First-principles data

monoclinic CsTaOBr4 [C2]
functional: DFT-r2SCAN
volume: 31.0 Å³/atom

monoclinic Zn2PdPt3Si4 [C2]
functional: DFT-r2SCAN
volume: 16.0 Å³/atom

tetragonal RbAgPo [P4/nmm]
functional: DFT-r2SCAN
volume: 35.5 Å³/atom

tetragonal BeZnGeTe4 [I-4]
functional: PET-MAD-S 1.6 (machine-learned potential)
volume: 28.7 Å³/atom

Hf2CuAl [Pmmm]
functional: BEEF-vdW
volume: 18.0 Å³/atom

tetragonal ordered InSb0.5P0.5 [P-4m2]
functional: r2SCAN+D3(BJ)
volume: 29.8 Å³/atom

tetragonal Mg2NF [I4_1/amd]
functional: DFT (LDA)
volume: 10.8 Å³/atom
measured: volume = 11.00 Å³/atom (diffraction)

trigonal cadmium selenide (CdSe) [P3_121]
functional: DFT-PBEsol
remark: doubtful: the cell may not be fully relaxed
volume: 25.0 Å³/atom
measured: CdSe (P63mc): volume = 28.05 Å³/atom (diffraction)